DFT results

CAM-B3LYP predicts that MgZnO2 (space group R3m) (at 4 GPa) has a calculated Eg^dir of 6.676 eV. In the lab, MgZnO2 (alloy, P63mc) shows a band gap of 4.5 eV (film).
SCAN predicts that In2Au2SeS3 (space group Cm, #8) has a calculated Eg^dir of 2.376 eV.
PBEsol gives Sr2Ba2As2O (space group I4/mmm, #139) a calculated Eg^dir of 0.491 eV.
HSE06 gives Sr2AuAs (space group Fm-3m) a calculated Eg^dir of 1.085 eV.
LC-ωPBE predicts that BiCu2LaO2Se2 (space group P4mm, #99) has a calculated Eg^dir of 5.500 eV.
GW (G0W0 from r2SCAN) predicts that chalcostibite CuSbS2 (under uniaxial strain of +1% in the [001] direction) has a calculated Eg^dir of 1.183 eV. Experiment gives unstrained CuSbS2 (Pnma) a smallest direct gap of 1.45 eV (powder, diffuse reflectance).
DD-RSH-CAM gives Ca3SSe2 (space group P-3m1, #164) (under 0.5 GPa) a calculated Eg^dir of 4.523 eV.
GW (G0W0 from HSE06) gives PdZnLa2O6 (space group R-3, #148) a calculated Eg^dir of 3.648 eV.
DD-PBE0 gives LaHBrI (space group R3m, #160) (in the unit cell of LaFBrI) a calculated Eg^dir of 5.079 eV.
PBEsol predicts that Al3PAs2 (space group Imm2, #44) (+3% (001) biaxial strain) has a calculated Eg^dir of 1.545 eV.
LDA gives LaMgNO (space group P4/mmm, #123) (remark: doubtful: the gap is so narrow that the bands may be crossed or inverted) a calculated Eg^dir of 0.561 eV.
evGW0@r2SCAN predicts that Pb2GeSe2Te (space group P3m1) has a calculated Eg^dir of 0.941 eV.
DD-RSH-CAM predicts that Ca2SeH2 (space group I4/mmm, #139) has a calculated Eg^dir of 3.949 eV.
RS-DDH gives rutile SnO2 (space group P42/mnm) (-2% biaxial strain in the (110) plane) a calculated Eg^dir of 3.764 eV. Experimentally, unstrained SnO2 (P42/mnm) has a band gap of 3.5 eV (approximate).
B1WC predicts that Cd7Se6Te (space group R3m, #160) has a calculated Eg^dir of 0.767 eV.
LDA predicts that ordered Ba0.75Ca0.25Te (space group Cmmm, #65) (-1% (001) biaxial strain) has a calculated Eg^dir of 1.172 eV.